Calculated properties

Ga5P3As2 (Cm) by DFT-HSE06 → calculated band gap 2.05 eV; vs experiment: GaAs0.4P0.6 (alloy, F-43m): band gap 2.1 eV (300 K)
zinc telluride (ZnTe) (Pmmn, orthorhombic), (010) facet, 6.6 Å thick film by HSEsol → calculated band gap 2.36 eV; vs experiment: bulk ZnTe (phase not stated): band gap 2.37 eV (80 K, direct)
BaRh2Sb (R-3m), (11-20) surface, 6.7 Å film by DFT-HSE06 → calculated band gap 0.00 eV
HgGaSbTe(11-20) surface (R3m, rhombohedral), 4.4 Å thick film by DFT-HSE06 → calculated band gap 1.84 eV
NiCu3, (001) slab, film thickness ca. 13 Å, Miller–Bravais indices {10-10} in the underlying hexagonal lattice by DFT-HSE06 → calculated band gap 0.00 eV
In2AlN3(10-10) surface (P-3m1, trigonal), 10.9 Å thick film by DFT-HSE06 → calculated band gap 0.00 eV
Ag2BiO4 (I41/a, tetragonal) by DFT (LDA) → calculated band gap 0.00 eV
Pt2Au(0001) surface (P-3m1, trigonal), 13.9 Å thick film by DFT-HSE06 → calculated band gap 0.00 eV